Formula; Space group; Case; Method; Remark; Highest zone-center phonon [cm⁻¹]; experimental value
Mo2Se3Te; P3m1; -1.2% biaxial strain in the (0001) plane; PBE+D3(BJ); without LO-TO splitting; 346; -
Li3Au; Fm-3m, #225; -; GGA-PBEsol; without LO-TO splitting; 378; -
TiGe2O6; C222; -; rigid-ion Morse (force field); without LO-TO splitting; 1038; -
ZrSiTe; P4/nmm, #129; -2% uniaxial strain along [110]; r2SCAN+rVV10; "doubtful: it relaxed to a cell whose proportions differ from the given one's by over 8%; without LO-TO splitting"; 341; -
B2NP; R3m, #160; -; PET-MAD-S 1.6 (machine-learned potential); without LO-TO splitting; 1010; -
TiMo2SnTe8; C2/m, #12; -; SevenNet-0 (machine-learned potential); without LO-TO splitting; 183; -
Cd2GaTaBi4; Pmm2, #25; -; GGA-PBEsol; without LO-TO splitting; 181; -
TiSiC2; P3m1, #156; -; PET-OMat-S (machine-learned potential); without LO-TO splitting; 810; -
Fe3Co3Cd2C2; P4mm, #99; -; PET-OMat-S (machine-learned potential); without LO-TO splitting; 606; -
Mg2AsCl; R3m, #160; -; MACE-MPA-0 (machine-learned potential); "doubtful: it relaxed to a cell whose proportions differ from the given one's by over 8%; without LO-TO splitting"; 341; -
Al3B4N7; Cm, #8; -; rVV10; without LO-TO splitting; 1277; -
Sc2BiAl3O9; Cmmm, #65; -; MACE-MPA-0 (machine-learned potential); without LO-TO splitting; 790; -
MgCd3ZnTe5; Cm; -; SevenNet-l3i5 (machine-learned potential); without LO-TO splitting; 233; -
rock-salt CdTe; Fm-3m, #225; -; GGA-PBEsol; without LO-TO splitting; 85; CdTe (F-43m): highest zone-centre phonon = 141 cm⁻¹ (Raman scattering)
ordered In0.75Ga0.25Se; Cm, #8; -; PBE+D3(BJ); without LO-TO splitting; 253; -
HfZrSi2Se8; I-4m2, #119; -; MACE-MPA-0 (machine-learned potential); without LO-TO splitting; 369; -
ZrRuN; Pmn2_1, #31; -; MACE-MPA-0 (machine-learned potential); without LO-TO splitting; 349; -
Cd5S2Se2Te; I-4m2, #119; -; PET-OMat-S (machine-learned potential); without LO-TO splitting; 251; -
ordered In0.75Ga0.25; Cmmm, #65; -; PET-OMAD-S (machine-learned potential); "doubtful: it relaxed to a cell whose proportions differ from the given one's by over 8%; without LO-TO splitting"; 124; -
MoCoAl2; P4/mmm, #123; -; MACE-MPA-0 (machine-learned potential); without LO-TO splitting; 311; -
LaLuO3; P3m1, #156; -; SevenNet-l3i5 (machine-learned potential); without LO-TO splitting; 509; -
cubic SrHfO3; -; at 2 GPa; PET-MAD-S 1.6 (machine-learned potential); without LO-TO splitting; 604; -
CrPO2S2; Cmmm, #65; -; MACE-MPA-0 (machine-learned potential); "doubtful: it relaxed to a cell whose proportions differ from the given one's by over 8%; without LO-TO splitting"; 696; -
tetragonal WSi2; I4/mmm; -2.25% biaxial strain in the (100) plane, other dimensions held; GGA-PBE; without LO-TO splitting; 476; WSi2 (I4/mmm): highest zone-centre phonon = 450 cm⁻¹ (film, Raman scattering)